Calculated properties

Within r²SCAN, tetragonal Al$_3$CoRh$_2$ (No. 123) is found to have a magnetisation of 0.073 T and a spin polarisation at Fermi level of 42 %.

Within r2SCAN+rVV10, C14H9BrN2 (P21) is found to have a bulk modulus of 13 GPa.

Within r2SCAN+rVV10, monoclinic Br$_8$K$_2$NaPa (No. 10) is found to have an energy above hull of 81 meV/atom, a cohesive energy of 3.49 eV/atom, a density of 3.59 g/cm³ and a formation energy with spin-orbit coupling of -1.687 eV/atom.

orthorhombic Ag$_2$InSnSr (No. 44) was studied in r²SCAN, where its field gradient Vzz (Sr) equals 2.53 ×10²¹ V/m², its field gradient's asymmetry (Sr) equals 0.67, its quadrupole coupling size (Sr) equals 18.6 MHz, its highest NQR line (Sr) equals 2.99 MHz, its field gradient Vzz (In) equals -3.77 ×10²¹ V/m² and its field gradient's asymmetry (In) equals 0.22.

Within r²SCAN, tetragonal B$_2$Ir$_5$Mg$_2$W (No. 127) is found to have a mean interband ε2 from 800 to 2500 nm of 26.

SbAs2Se6 (C2/c) was studied in r2SCAN+rVV10 (remark: metallic, and in good metals electrons carry most of the heat), where its electronic thermal conductivity by Wiedemann Franz at 300 K (r2SCAN) equals 3.0 W/(m K), its bulk over shear modulus equals 1.59, its longitudinal sound speed equals 3.12 km/s, its transverse sound speed equals 1.83 km/s, its mean sound speed equals 2.02 km/s, its Debye temperature equals 205 K and its minimum lattice thermal conductivity equals 0.44 W/(m K).

orthorhombic AlHf$_2$Rh$_2$ (No. 71) was studied in r²SCAN, where its mean Bader charge (Hf) equals 1.59 e, its mean Bader charge (Rh) equals -2.34 e and its mean Bader charge (Al) equals 1.51 e.

Within r2SCAN+U, Ag2CuFeO4 (P2/m) is found to have an electron effective mass of 1.80 electron masses.

TaRhP (P-62m) was studied in r²SCAN, where its unscreened plasma energy of free electrons equals 2.26 eV, its least unscreened plasma energy over polarisations equals 2.03 eV, its lowest plasmon equals 22.63 eV, its sunlight absorbed by an opaque piece equals 46 %, its daylight through a 10 nm film equals 21 % and its width of hyperbolic range equals 0.00 eV.

monoclinic GeMg$_4$S$_6$ (No. 9) was studied in r²SCAN, where its distance to the next valence band equals 0.00 eV.

tetragonal CaY$_3$Zn$_4$ (No. 123) was studied in r²SCAN, where its interband ε2 (0.5 eV) equals 50, its interband ε2 (0.75 eV) equals 24, its interband ε2 (1 eV) equals 16, its interband ε2 (1.25 eV) equals 11, its interband ε2 (1.5 eV) equals 13 and its interband ε2 (2 eV) equals 16.

Within r2SCAN+rVV10, triclinic Br$_2$S$_2$Zr (No. 2) is found to have a hole mass (at 21° from [01−1]) of 1.1 m_e, a hole mass (at 16° from a) of 2.1 m_e and a hole mass (at 9° from [1−1−1]) of 12 m_e.

Within r²SCAN, In2O3 (R3m) is found to have a nearest neighbours (In–O) of 2.03 Å.

rhombohedral cesium hexafluoroantimonate (CsSbF$_6$) (No. 148) was studied in r²SCAN, where its volume equals 18.1 Å³ per atom. Experiment gives it a volume of 18.62 Å³/atom (diffraction).

tetragonal AsNiRh (No. 129) was studied in r²SCAN, where its states at the Fermi level per eV per atom of its element (Ni 3d) equals 0.16, its states at the Fermi level per eV per atom of its element (Rh 4d) equals 0.13, its states at the Fermi level per eV per atom of its element (As 4s) equals 0.019 and its states at the Fermi level per eV per atom of its element (As 4p) equals 0.092.

cubic AlGaSn (No. 216) was studied in r²SCAN, where its plasma frequency equals 2.33 eV, its rms Fermi velocity equals 5.89 ×10⁵ m/s and its resistivity times mean free path equals 64.8 ×10⁻¹⁶ Ω m².